| Crystal | Space group | Case | Functional | Remark | Result | lab value |
|---|---|---|---|---|---|---|
| EuB6 | Pm-3m | - | HSEsol | - | a 4.146 Å | a = 4.182 Å (CaB6 type) |
| wurtzite gallium(III) nitride | - | - | r2SCAN+D4 | - | a 3.173 Å; c 5.166 Å | a = 3.189, c = 5.185 Å (wurtzite, 298 K) |
| marcasite-type ruthenium diphosphide | - | at the r2SCAN geometry | evGW0 | - | calculated bandgap energy 0.98 eV | optical gap = 0.8 eV (300 K, direct) |
| corundum-type Mg$_4$Nb$_2$O$_9$ | - | - | HSE06+D3 | - | calculated bandgap energy 5.41 eV | - |
| aluminate sodalite Ca$_4$Al$_6$WO$_{16}$ | I$\bar{4}$3m, #217 | - | optB88-vdW | - | atomic volume 15.3 Å3/atom | volume = 14.85 Å³/atom (diffraction) |
| ZnS2 | Pa-3 | on the r2SCAN structure | HISS | - | calculated E$_g$^dir 3.40 eV | - |
| orthorhombic strontium azide | Fddd, #70 | - | r2SCAN0 | - | static dielectric constant κ 6.0 | static permittivity = 8.3 |
| triphylite (LFP) | - | - | DFT-r2SCAN | - | spin moment per Fe atom 3.39 μ_B | ordered moment = 4.09 μB (olivine, orthorhombic, for Fe, quoted from earlier work) |
| calcite calcium carbonate | - | - | DFT-HSE06 | - | calculated E$_g$^dir 7.36 eV | - |
| orthorhombic CeNiC$_2$ (cerium nickel carbide) | Amm2, #38 | - | DFT-PBE | - | second-order elastic constant C$_{33}$ 228 GPa; second-order elastic constant C$_{44}$ 104 GPa; second-order elastic constant C$_{66}$ 62.9 GPa | - |
| diopside (calcium magnesium metasilicate) | - | - | DFT-r2SCAN | - | a 9.750 Å; lattice parameter b 8.896 Å; c 5.254 Å; ∠(a, c) 105.94 deg | a = 9.747, b = 8.932, c = 5.249 Å (powder XRD, on the paper's own axes) |
| tetragonal terbium orthophosphate | I4$_1$/amd, #141 | - | RPBE | the highest polar mode's | frequency of the q = 0 transverse optical mode 988 cm^-1 | - |
| Mn2SiO4 | Pnma | - | revTPSS | - | a 10.524 Å; lattice parameter b 6.258 Å; c 4.906 Å | a = 10.601 Å (polycrystal, X-ray diffraction, on the paper's own axes) |
| skutterudite CoAs3 | Im-3 | - | PBE+U | - | second-order elastic constant C$_{33}$ 238 GPa; second-order elastic constant C$_{44}$ 76.3 GPa; second-order elastic constant C$_{66}$ 76.3 GPa | - |
| Be4Si2O7(OH)2 | Cmc21 | - | DFT-PBEsol | - | second-order elastic constant C$_{33}$ 219 GPa; second-order elastic constant C$_{44}$ 87.4 GPa; second-order elastic constant C$_{66}$ 60.4 GPa | - |
| NiNb2O6 | Pbcn | - | r2SCAN0 | - | atomic volume 11.0 Å3/atom | volume = 11.16 Å³/atom (diffraction) |
| monoclinic indium(III) chloride | C2/m, #12 | - | PET-OMATPES (a learned potential that was trained on r2SCAN), at its own relaxed structure and not DFT's | - | atomic volume 28.1 Å3/atom | - |
| hcp yttrium | P6$_3$/mmc, #194 | - | DFT (LDA) | - | a 3.541 Å; c 5.511 Å | a = 3.65, c = 5.73 Å (hexagonal) |
| orthorhombic dicalcium cuprate | Immm, #71 | - | SCAN | - | longitudinal wave velocity v$_l$ 7.20 km s⁻¹; transverse speed of sound 4.09 km s⁻¹; Debye temperature θ$_D$ 574 K | Debye temperature = 513 K (polycrystal, calorimetric, heat capacity fit) |
| alpha-BFO | - | - | B3LYP | - | calculated E$_g$^dir 3.68 eV | - |
| potassium blue bronze (K$_3$Mo$_{10}$O$_{30}$) | - | - | HSEsol | - | magnetic moment per atom 0.02 Bohr magnetons per atom | - |
| red bronze KMo3O9 | C2/m | - | r2SCAN0 | - | a 14.611 Å; lattice parameter b 7.610 Å; c 6.355 Å; ∠(a, c) 92.65 deg | - |
| CoFe2O4 | Imma | - | LAK | - | magnetic moment per atom 0.43 Bohr magnetons per atom | CoFe2O4 (spinel, Fd-3m): saturation moment per atom = 0.529 μB (0 K) |
| hexagonal SrIn$_2$As$_2$ (strontium indium arsenide) | P6$_3$/mmc, #194 | - | vdW-DF3-opt2 | - | a 4.262 Å; c 18.101 Å | a = 4.222, c = 18.11 Å (hexagonal EuIn2P2 type, single crystal, 200 K, single-crystal X-ray diffraction) |